Calculated properties

Calculations on RuCo2Cu (C2/m) (+2.4% uniaxial strain along [010]) with DFT (PBEsol) (remark: not the ground state) yield a calculated Eg of 0.0 eV.

With DFT (PBE), we obtain for MoAl3 (I4/mmm) a DOS within ~0.2 eV of EF of 0.785 states/eV per atom, an average vF of 3.027 10⁵ m/s, an elastic tensor component C11 of 159.3 GPa, an elastic tensor component C12 of 178.8 GPa, an elastic tensor component C13 of 79.68 GPa and an elastic tensor component C33 of 255.8 GPa.

With r2SCAN+D4, we obtain for Al2PAs (R3m) (-1.5% uniaxial strain along [0001]) a mh* (harmonic average over directions) of 0.313 mₑ, an E_strain of 2.327 meV atom⁻¹ and a σ (uniaxial, tension positive) of -2.297 GPa.

With DFT (PBEsol), we obtain for CrB-type CaSi (Cmcm) (-1% uniaxial strain along [010]) a DOS within ~0.2 eV of EF of 0.452 states/eV per atom, an average vF of 3.654 10⁵ m/s, an E_strain of 0.586 meV atom⁻¹ and a σ (uniaxial, tension positive) of -0.969 GPa.

With DFT (PBE), we obtain for tetragonal LaOCl (P4/nmm) a conduction-band effective mass of 0.89 mₑ.

Calculations on the tantalum vanadium oxide TaVO4 (Cmmm) (on the lattice of TaNbO4) with DFT (r2SCAN) yield a ⟨dNN⟩ of 2.006 Å and a ⟨dNN⟩ (V site, 6-fold coordination) of 2.071 Å.

With DFT (PBEsol), we obtain for InGaZnO4 (IGZO) (R3m) a conduction-band effective mass of 0.19 mₑ. In the lab, InGaZnO4 (R-3m) shows an electron mass of 0.2 m_e (Seebeck coefficient against carrier density).

With DFT (PBE), we obtain for intermetallic TiCr2Ga6 (C222) (on the lattice of TiCr2Si6) a ⟨dNN⟩ of 2.446 Å and a mean radius of the first coordination shell around the gallium site of 2.685 Å.

With HSE06@PBE, we obtain for a 2D sheet of Bi2Te3 (bismuth telluride) an electron affinity of 4.3 eV.

Calculations on intermetallic SrBi3 (Pm-3m) (on the lattice of CaBi3) with DFT (PBEsol) yield a ⟨dNN⟩ of 3.477 Å and a ⟨dNN⟩ (Sr site, 12-fold coordination) of 3.477 Å.

With r2SCAN+SOC, we obtain for a sheet of GeSb2Se2Te2 (+1.5% uniaxial strain along a shortest lattice vector, other dimensions held) (remark: doubtful) an IP of 6.0 eV.

Calculations on AgNaClI (R3m) (at 2 GPa) with DFT (PBE) yield a calculated lowest direct band-gap energy E_dir of 1.982 eV.